First-principles data

crystal	space group	system	functional	remark	mean atomic volume [Å3/atom]	experiment
ZnLi₂OSe	P4/mmm, tetragonal	-1.2% uniaxial strain parallel to [100]	MACE-MPA-0 (machine-learned potential)	-	13	-
hafnium pentatelluride (HfTe₅)	Cmcm, orthorhombic	biaxially strained by +2% in the (010) plane	PBE+D3(BJ)	-	33	unstrained HfTe5 (Cmcm): volume 32.95 Å³/atom (diffraction)
MnNi	P-6m2	-	MEAM (force field)	not the ground state	12	MnNi (P4/mmm): volume 11.89 Å³/atom (diffraction)
Al₂CuCo	P4/mmm, tetragonal	-	MACE-MPA-0 (machine-learned potential)	-	12	-
hafnium disulfide (HfS₂)	Fm3̄m, cubic	-	DFT (PBEsol)	-	19	-
ThAsTe	P4/nmm, tetragonal	-	r2SCAN meta-GGA	-	28	-
InGa3O6	Cm	at 6 GPa	DFT (PBEsol)	doubtful	11	-
CaV3Rh4O12	Im-3	-	PBE+U	-	11	-
CdB₂ZrO₆	R3̄, rhombohedral	biaxially strained by -1% in the (0001) plane	MACE-MPA-0 (machine-learned potential)	-	11	-
HfTi6N7	I4/mmm	-	DFT (PBEsol)	-	10	-
VN	P4/nmm	at 2 GPa	SevenNet-l3i5 (machine-learned potential)	-	9	VN (Fm-3m) at ambient pressure: volume 8.77 Å³/atom (diffraction)
ordered Hg₀.₅Zn₀.₅S	P6̄m2, hexagonal	-	DFT-LDA	-	22	-
cadmium oxide (CdO)	P4₂/mnm, tetragonal	-	DFT (PBEsol)	-	17	CdO (Fm-3m): volume 12.94 Å³/atom (diffraction)
lead metasilicate (PbSiO₃)	Pm3̄m, cubic	-	DFT (PBEsol)	-	10	PbSiO3 (P2/c): volume 14.79 Å³/atom (diffraction)
ordered SnS₀.₅Se₀.₅	Pmm2, orthorhombic	-	PET-OMat-S (machine-learned potential)	-	27	-
Al₂Zr₄CN	P3̄1m, trigonal	-	PET-OMat-S (machine-learned potential)	-	17	-
ordered AlP₀.₅As₀.₅	P4̄m2, tetragonal	-	rev-vdW-DF2	-	22	-
Ti2CN	R-3m	+2.4% uniaxial strain along [1-100]	PET-OMat-S (machine-learned potential)	-	10	-
lithium nitride hydride (Li₄NH)	I4₁/a, tetragonal	biaxially strained by +1% in the (100) plane	DFT (PBEsol)	-	10	unstrained Li4NH (I41/a): volume 9.79 Å³/atom (293 K, diffraction)
gold (Au)	Im3̄m, cubic	-	DFT (PBE)	-	18	Au (Fm-3m): volume 16.88 Å³/atom (293 K, diffraction)
ordered CdS₀.₇₅Se₀.₂₅	Pmm2, orthorhombic	biaxially strained by +0.8% in the (001) plane	MACE-MPA-0 (machine-learned potential)	-	27	-
WSnAg₂O₆	R3̄, rhombohedral	-	LAK	-	12	-
AlB₄N₃As₂	Cm, monoclinic	under an applied pressure of 3 GPa	rev-vdW-DF2	-	12	-
Sn₂CGe	P4̄m2, tetragonal	-	PET-OMAD-S (machine-learned potential)	-	22	-
Zn₃Ca₂O₅	Immm, orthorhombic	under an applied pressure of 16 GPa	DFT (PBEsol)	-	11	-
Bi₄ZnMgO₁₂	Pm, monoclinic	biaxially strained by -1.6% in the (001) plane	PET-OMat-S+D3(BJ) (machine-learned potential)	-	13	-
Zn₂CdMgSe₄	P3m1, trigonal	-	DFT (PBE)	-	26	-
PdFeCo3Ni3	P4mm	-	DFT (PBEsol)	-	11	-
LiB	P63/mmc	-	optB88-vdW	-	11	-
Cu₂OSe	R3̄m, rhombohedral	-	revPBE	-	14	-
rhombohedral aluminum carbide	-	-1% uniaxial strain parallel to [0001]	DFT (PBEsol)	-	11	unstrained Al4C3 (R-3m): volume 11.42 Å³/atom (diffraction)
nickel trialuminide (NiAl₃)	R3̄m, rhombohedral	-	DFT (PBE)	-	15	-